Computed values

[LDA] zinc and zirconium co-doped zinc blende AlN, 8.33 at.% Zn and 8.33 at.% Zr on the cation sublattice, stress-free, one quasi-random Al40Zn4Zr4N48 cell (remark: not checked against measurements): lattice parameter a = 4.406 Å
[r2SCAN] LaRh₃ [R3̄m]: a-axis length of the hexagonal cell = 5.318 Å, c (hexagonal axes) = 26.582 Å
[PBEsol] In-doped layered hexagonal Al₀.₈₃Sc₀.₁₇N (12.5% of cation sites, layers held flat), stress-free, one quasi-random Al34Sc8In6N48 cell (remark: not checked against measurements): lattice parameter a = 3.419 Å, unit-cell dimension along the c axis = 4.327 Å
[LDA] cell of 16 MgO formula units in the NaCl structure with 2 Be substituting for Mg, one quasi-random cell, (111) film at +1% biaxial strain, space group P1, pseudocubic axes a ≤ b ≤ c (remark: not checked against measurements): lattice parameter a = 4.157 Å, b = 4.158 Å, length of lattice vector c = 4.171 Å, unit-cell volume per formula unit (V/Z) = 18.02 Å^3, largest deviation of α, β or γ from 90° = 1.1 °
[r2SCAN+rVV10] wurtzite AlN with Er on 41.7% of the cation sites, stress-free, one quasi-random Al28Er20N48 cell (remark: not checked against measurements): lattice parameter a = 3.395 Å, unit-cell dimension along the c axis = 5.189 Å
[r2SCAN] C54 TiSi₂ [Fddd], axes a < b < c: lattice parameter a = 4.779 Å, b = 8.228 Å, length of lattice vector c = 8.521 Å [lab value: a = 4.8, b = 8.268, c = 8.552 Å (diffraction, on the paper's own axes)]
[LDA] rocksalt-structured AlN with 12.5% of its cation sites taken by Ca and 12.5% by Si, stress-free, one quasi-random Al36Ca6Si6N48 cell (remark: not checked against measurements): lattice parameter a = 4.109 Å
[RPBE] LiPdIn₂ [Fm3̄m]: lattice parameter a = 6.722 Å
[LDA] anatase TiO2 with 2 Te for Ti in 8 formula units, one quasi-random cell, stress-free, space group P-1, the ideal anatase cell's axes a ≤ b (remark: not checked against measurements): lattice parameter a = 3.738 Å, b = 3.812 Å, length of lattice vector c = 10.670 Å, unit-cell volume per formula unit (V/Z) = 37.59 Å^3, largest deviation of α, β or γ from 90° = 6.4 °
[r2SCAN] polar orthorhombic (Pca21) ZrO₂ with Lu on 6.25% of the cation sites and compensating vacancies on 1.56% of the O sites, (001) film at -2% biaxial strain, one quasi-random Zr30Lu2O63 cell (remark: not checked against measurements): lattice parameter a = 5.183 Å, lattice parameter b = 4.981 Å, unit-cell dimension along the c axis = 5.188 Å
[PBEsol] polar orthorhombic (Pca21) Hf₀.₅Zr₀.₅O₂ with Gd on 6.25% of the cation sites and compensating vacancies on 1.56% of the O sites, (111) film at +2% biaxial strain, one quasi-random Hf15Zr15Gd2O63 cell (remark: not checked against measurements): lattice parameter a = 5.298 Å, lattice parameter b = 5.097 Å, unit-cell dimension along the c axis = 5.120 Å
[r2SCAN+rVV10] Y-doped layered hexagonal GaN (8.33% of cation sites, layers held flat), clamped to the wurtzite phase's (0001) plane at -3% biaxial strain, one quasi-random Ga44Y4N48 cell (remark: not checked against measurements): lattice parameter a = 3.135 Å, unit-cell dimension along the c axis = 5.837 Å